Simulation summary

Bi2 Ti4 V1 (#140) by DFT (PBEsol) -> density of states within about 0.4 eV of the Fermi energy 0.934 states/eV per atom, Voigt–Reuss–Hill shear modulus 46.04 GPa, Hill Young's modulus EH 114.9 GPa, elastic stiffness coefficient c11 145.0 GPa, elastic stiffness coefficient c12 46.34 GPa, elastic stiffness coefficient c13 39.43 GPa
S1 Te1 W1, neutral sulfur on the tungsten site (SW) (6-fold site) in a sheet, supercell of 36 atoms by r2SCAN meta-GGA -> electron affinity χ 4.27 eV
Ca1 Mg2 Rh1 (#63), neutral rhodium on the magnesium site (RhMg), supercell of 32 atoms by r2SCAN meta-GGA -> average outward movement of the atoms coordinating the defect site -0.065 Å, largest host-atom relaxation distance 0.143 Å
Ba2CdPoO6 (Fm-3m), As substituting for Po, 1 in 4 by AM05 -> computed largest eigenvalue gap in the neighborhood of the Fermi level 1.017 eV, computed highest occupied to lowest unoccupied eigenvalue gap 0.000 eV
Ti3WAl2 (P4/mmm), Re substituting for W, 1 in 4 by MS1 -> density of states within about 0.4 eV of the Fermi energy 0.643 states/eV per atom
Cr1 P4 (#15) by PBEsol+DMFT -> largest persistent d-electron local moment in the paramagnet 0.337 μB, maximum equal-time d-shell moment 1.878 μB, quasiparticle mass renormalisation 1.331
Mg1 O2 Zn1 (#115), (100) face, 14.6 Å thin film by DFT-LDA -> ionization energy 5.84 eV
Ta1 W4 (#87), (100) face, 10.7 Å thin film by r2SCAN+SOC -> work function φ 4.38 eV
Y2RhPd (Fm-3m), (110) surface, 9.7 Å film by SevenNet-0 (machine-learned potential) -> γ_surf 0.88 J/m^2
In3 S1 Se2 (#156), selenium-site arsenic (AsSe) (site 1 of 4), site fraction 1/12 by r2SCAN+D4 (remark: doubtful) -> total spin moment ms of the cell 0.333 μB, largest local magnetic moment (spin contribution) 0.081 μB
rock-salt GaN (#225), gallium-site aluminum (AlGa), 6.25% Al substitution by evGW@r2SCAN -> computed largest eigenvalue gap in the neighborhood of the Fermi level 2.089 eV, computed highest occupied to lowest unoccupied eigenvalue gap 2.089 eV [measured: undoped GaN (wurtzite, P63mc): band gap 3.42 eV]
Mg1 Ni2 Zr1, (010) slab, film thickness ~10 Å, plane indexed on the ordered lattice, Zn replacing the outermost Mg atoms by r2SCAN meta-GGA -> work function φ 3.83 eV
Ga1 Ru1 Sc1 (#189) by r2SCAN meta-GGA -> density of states within about 0.4 eV of the Fermi energy 0.496 states/eV per atom
Be3N2 (P63/mmc) by r2SCAN meta-GGA -> cell volume per atom 6.8 Å³/atom [measured: Be3N2 (Ia-3): volume 6.75 Å³/atom (diffraction)]
Al6 Co1 Ni3 Ru2 (#156), neutral aluminum on the nickel site (AlNi) (site 1 of 3), supercell of 36 atoms by DFT (PBEsol) -> density of states within about 0.4 eV of the Fermi energy 0.415 states/eV per atom
Fe1 Mo1 Ti2 (#123) by HISS -> computed band gap Eg 0.00 eV
Ba2TiS3Se (Immm), (010) surface, 7.3 Å film by HISS -> computed band gap Eg 1.11 eV
Hf3 Pt2 Se10 (#12) by HSEsol -> computed band gap Eg 1.06 eV
Fe1 Si1 Ti1 (#62), (010) face, 5.8 Å thin film by DFT (PBEsol) -> density of states within about 0.2 eV of the Fermi energy 0.939 states/eV per atom
SnSiGe2 (Amm2) by r2SCAN meta-GGA -> unit cell dimension a 4.111 Å, unit-cell parameter b 8.273 Å, lattice parameter c 11.69 Å
Fe1 O6 Pd2, neutral iron vacancy (VFe) in a sheet, supercell of 36 atoms by r2SCAN meta-GGA -> work function φ 7.46 eV
Cs1 Gd1 Te3 Zn1 (#63), neutral interstitial xenon atom (Xe_i), supercell of 36 atoms by r2SCAN meta-GGA -> total spin moment ms of the cell 42 μB, largest local magnetic moment (spin contribution) 7.045 μB
C1 N3 Nb3 Ti1 (#160), (11-20) face, 6.2 Å thin film by DFT (PBEsol) -> density of states within about 0.2 eV of the Fermi energy 0.546 states/eV per atom
Cu1 In2 Mn1 S4 (#121), indium-site zinc (ZnIn), site fraction 1/8 by vdW-DF2 (remark: doubtful: the cells may differ in a second way, such as a distortion that only some of them made, so their differences needn't come from the stated change) -> density of states within about 0.4 eV of the Fermi energy 0.269 states/eV per atom, degree of spin polarisation around EF -48.00 %, total spin moment ms of the cell 18.64 μB